| Crystal | Symmetry | System | Functional | Remark | Result | experiment |
|---|---|---|---|---|---|---|
| MgCo3Ti4O12 | Im-3 | - | PBE+U | - | magnetic moment 0.5 μB per atom | - |
| Ge5S2Se3 | Immm | at 2 GPa | r2SCAN | - | cell volume per atom 20 A^3/atom | - |
| GeCSe4 | Cc | +3.38% shear strain between [100] and [010] | HSE06@PBE | - | theoretical direct band gap 1.994 eV | - |
| MgZnFe2F10 | C2 | - | PBEsol | not the ground state | largest on-site spin moment 4.163 μB | - |
| VGe₃ | Pm3̄n | +2.4% uniaxial deformation along [111], cell otherwise fixed | LDA | - | magnetic moment 0.4 μB per atom | - |
| Al2NP | P-4m2 | - | MACE-MPA-0 (machine-learned potential) | - | GH 52.55 GPa; Hill Young's modulus EH 138.5 GPa; elastic stiffness coefficient c11 180.9 GPa; elastic stiffness coefficient c12 79.01 GPa; elastic stiffness coefficient c13 111.4 GPa; elastic stiffness coefficient c33 178.4 GPa | - |
| delta-MoN | P6₃mc | ε_biax = +2% in the (0001) plane | PET-OMAD-S (machine-learned potential) | - | cell volume per atom 10 A^3/atom | unstrained MoN (P63mc): volume = 10.01 Å³/atom (diffraction) |
| Ge₃Si₂C₇ | Cm | ε_biax = -1.2% in the (100) plane | GFN1-xTB (tight binding) | - | near-Fermi-level density of states (DOS, window half-width ≈ 0.4 eV) 0.183 states/eV per atom | - |